DFT results

compound, space group, system, method, result, experiment
SiP, R-3m, "+2% biaxial strain in the (0001) plane, other dimensions held", r2SCAN+D3(BJ), calculated minimum direct band gap 1.954 eV, unstrained SiP (Cmc21): band gap = 1.71 eV
MgLiFrTeSe, C222₁, -, DSH, calculated minimum direct band gap 4.082 eV, -
zinc hexafluorotitanate (ZnTiF₆), Fm3̄m, (001) in-plane biaxial strain of +1.5%, r2SCAN50, calculated minimum direct band gap 10.92 eV, -
TiO2-II, Pbcn, -1.2% uniaxial strain along [010], r²SCAN, calculated minimum direct band gap 3.065 eV, "unstrained TiO2 (anatase, I41/amd): smallest direct gap = 3.5 eV"
gallium niobate (GaNbO₄), I4̄m2, -, LDA (VWN), calculated minimum direct band gap 2.132 eV, -
AgNaS, Cmme, -, GGA-PBEsol, calculated minimum direct band gap 2.389 eV, -
Al₂MgSe₄, I4̄, -, HSE, calculated minimum direct band gap 3.731 eV; GH 20.74 GPa; Young's modulus (Voigt–Reuss–Hill average) 52.34 GPa; elastic stiffness c11 54.33 GPa; elastic stiffness c12 23.32 GPa; elastic stiffness c13 30.68 GPa, -
SrTiO3, P21/m, +1.5% uniaxial strain along [001], HSE, calculated minimum direct band gap 5.908 eV, "unstrained SrTiO3 (perovskite, Pm-3m): smallest direct gap = 3.75 eV (ellipsometry)"
Sr2SnTe3, Immm, -, HSE, calculated minimum direct band gap 1.621 eV, -
Sn₂CdPb₂S₅, R3̄m, (0001) in-plane biaxial strain of -1.5%, r²SCAN, calculated minimum direct band gap 0.511 eV, -
Ga₅InAs₃Sb₃, P3m1, "+2.4% biaxial strain in (0001), no Poisson relaxation", r2SCAN50, calculated minimum direct band gap 2.163 eV; energy difference ΔE with respect to the unstrained lattice 16.20 meV per atom; average in-plane stress (tensile positive) 3.942 GPa, -
Rb3SbTe3, R3m, -, WC, calculated minimum direct band gap 0.885 eV, -